[DFT (PBEsol)] Zn3Pt3Si2 (Pmmm): maximum first-shell Si–neighbour separation r_max = 2.796 Å
[PET-OMat-S (machine-learned potential)] Ti3MoAl8 (Imm2), -3% uniaxial strain along [100]: strain energy = 4.014 meV per atom, axial stress under uniaxial loading (tensile positive) = -2.851 GPa
[PET-MAD-S 1.6 (machine-learned potential)] PbFCl (P63/mmc), +0.5% uniaxial strain along [0001]: strain energy = 0.062 meV per atom, axial stress under uniaxial loading (tensile positive) = 0.183 GPa
[GFN1-xTB (tight binding)] BN (P6₃/mmc, hexagonal), (0001)-plane biaxial strain: +2%: lowest ω_opt(Γ) (< 0 if imaginary) = 20.75 cm^-1
[r2SCAN meta-GGA] TaWNbP₃ (Cm, monoclinic): average nearest-neighbor distance at the 6-coordinate Nb site = 2.514 Å
[r2SCAN meta-GGA] Ba₈Sb₄OH₂ (I4/mmm, tetragonal): elastic tensor component C33 = 70.95 GPa, elastic tensor component C44 = 17.44 GPa, VRH Poisson's ratio = 0.242, polycrystalline P-wave velocity = 3.522 km/s, polycrystalline shear wave velocity = 2.055 km/s, elastic-constant Debye temperature TD = 208.6 K
[PET-OMAD-S (machine-learned potential)] K2TaVO6 (Fm-3m), on the lattice of K2TaNbO6: bulk modulus B = 129 GPa
[PBE0@PBE] wurtzite GaP: calculated energy band gap = 2.86 eV [observed: GaP (P63mc): band gap = 2.19 eV (nanostructure, film, 10 K, photoluminescence excitation)]